DFT results

In3GaTe2Se2 [P3m1, no. 156] by PBE+D3(BJ) (remark: without LO-TO splitting) => highest zone-center phonon frequency 238 cm⁻¹
t-tellurium, (0001) biaxial strain, ε = -2% by PBEsol+D3(BJ) (remark: without LO-TO splitting) => highest zone-center phonon frequency 119 cm⁻¹ [experiment: unstrained Te (P3221): highest zone-centre phonon 141 cm⁻¹ (Raman at room temperature)]
high quartz (silica), (10-10) biaxial strain, ε = +3% by non-SCC DFTB (tight binding) (remark: without LO-TO splitting) => highest zone-center phonon frequency 1190 cm⁻¹ [experiment: unstrained SiO2 (rutile (stishovite), P42/mnm): highest zone-centre phonon 967 cm⁻¹ (Raman scattering)]
Al5P2As3 [I-4m2, no. 119], -1% strain applied along the [100] axis by PBEsol (remark: without LO-TO splitting) => highest zone-center phonon frequency 448 cm⁻¹
GeSb2Se2Te2 [I-4m2, no. 119] by PET-OMAD-S (machine-learned potential) (remark: without LO-TO splitting) => highest zone-center phonon frequency 152 cm⁻¹
Ag5PdSn2 [Pmm2, no. 25] by PET-OMAD-S (machine-learned potential) (remark: without LO-TO splitting) => highest zone-center phonon frequency 173 cm⁻¹
Hf3Ge3N8 [Imm2, no. 44] by MACE-MPA-0+D3(BJ) (machine-learned potential) (remark: without LO-TO splitting) => highest zone-center phonon frequency 777 cm⁻¹
WMoO6 [P4mm, no. 99] by PBE (remark: without LO-TO splitting) => highest zone-center phonon frequency 986 cm⁻¹